First-principles data

Ga$_{2}$AlAs$_{3}$ (space group I$\bar{4}$m2); PBEsol+D3(BJ); V/N 22 Å3/atom
Pb2TiBiO6 (space group Fm-3m); GGA-PBEsol; V/N 14 Å3/atom
ordered Sc$_{0.5}$Al$_{0.5}$N (space group C2/m), uniaxially strained by -3% along [001]; GGA-PBE; V/N 10 Å3/atom
BaZr$_{3}$ (space group Fm$\bar{3}$m); GGA-PBE; V/N 27 Å3/atom
CrFe3O6 (space group R3); GGA-PBE; V/N 10 Å3/atom
SrGa$_{2}$HfO$_{6}$ (space group Imm2); r2SCAN meta-GGA; V/N 11 Å3/atom
Mo$_{2}$VN$_{3}$ (space group Pmn2$_{1}$); GGA-PBE; V/N 10 Å3/atom
Ba3Al2Si2 (space group Immm), +1% biaxial strain in the (010) plane; GGA-PBEsol; V/N 31 Å3/atom; vs experimental value: unstrained Ba3Al2Si2 (Immm): volume = 29.86 Å³/atom (diffraction)
In3GaP4 (space group P-4m2); GFN1-xTB (tight binding); V/N 25 Å3/atom
α-Zr$_{2}$N$_{2}$S, ε$_{biax}$ = -2.4% in the (11$\bar{2}$0) plane; GGA-PBEsol; V/N 14 Å3/atom; vs experimental value: unstrained Zr2N2S (P-3m1): volume = 14.43 Å³/atom (diffraction)
2H-carborundum (space group P6$_{3}$mc), ε$_{biax}$ = +1.5% in the (0001) plane; DFT-LDA; V/N 11 Å3/atom; vs experimental value: unstrained SiC (P63mc): volume = 10.34 Å³/atom (diffraction)
AuBiCl4 (space group Cmmm); PET-MAD-S 1.6+D3(BJ) (machine-learned potential); V/N 29 Å3/atom
CdZnS2 (space group P3m1), -0.5% biaxial strain in the (0001) plane; DFT-LDA; V/N 21 Å3/atom
TaW4Ti3 (space group Cmmm); EAM (force field); V/N 17 Å3/atom
WC-type niobium(III) nitride (space group P$\bar{6}$m2), pressure: 10 GPa; DFT-LDA; V/N 10 Å3/atom; vs experimental value: NbN (P-6m2) at ambient pressure: volume = 10.44 Å³/atom (diffraction)
ordered PtGe$_{0.25}$Si$_{0.75}$ (space group Pmc2$_{1}$), uniaxially strained by -1% along [010]; PET-OMAD-S (machine-learned potential); V/N 15 Å3/atom